First-principles data

cesium antimony bromide (Cs3Sb2Br9) [P-3m1]; HSE; lattice constant a 8.111 Å; lattice constant c 9.858 Å; vs experimental value: a = 7.902, c = 9.712 Å (layered vacancy-ordered perovskite, 300 K, powder XRD)
Na2MnGe2Se6 [I4/mcm]; LAK; lattice constant a 7.980 Å; lattice constant c 19.424 Å; vs experimental value: a = 7.772, c = 19.077 Å (153 K, diffraction)
hexagonal GaInO3 [P63/mmc]; r²SCAN; lattice constant a 3.324 Å; lattice constant c 12.059 Å; vs experimental value: a = 3.31, c = 12.039 Å (database record of J. Inorg. Nucl. Chem. 30)
lead monoxide (PbO) [P4/nmm]; PBE0; lattice constant a 3.978 Å; lattice constant c 5.594 Å; vs experimental value: a = 3.98, c = 5.02 Å (tetragonal)
HoRh [Pm-3m]; GGA-PBE; lattice constant a 3.410 Å; vs experimental value: a = 3.388 Å (diffraction)
BiErO9W2 [Pnma]; rVV10; lattice constant a 32.302 Å; lattice constant b 5.705 Å; lattice constant c 3.963 Å; vs experimental value: a = 32.112, b = 5.64, c = 3.958 Å (293 K, diffraction, on the paper's own axes)
thortveitite-type Mn2P2O7 [C2/m]; PBE0; lattice constant a 6.642 Å; lattice constant b 8.595 Å; lattice constant c 4.564 Å; cell angle β 102.84 degrees; vs experimental value: a = 6.62, b = 8.578, c = 4.538 Å (powder, 296 K, X-ray diffraction, on the paper's own axes)
chromium difluoride (CrF2) [P21/c]; AM05; lattice constant a 3.626 Å; lattice constant b 4.672 Å; lattice constant c 5.470 Å; cell angle β 119.68 degrees; vs experimental value: a = 3.513, b = 4.713, c = 5.565 Å (293 K, powder XRD, on the paper's own axes)